{"formula": "NbFeSb", "sg": "F-43m", "xc": "PBEsol", "volume per atom [Å³ per atom]": 17.0}
{"formula": "fcc metallic silver", "experiment": "volume = 17.05 Å³/atom (293 K, diffraction)", "xc": "PBE", "volume per atom [Å³ per atom]": 17.8}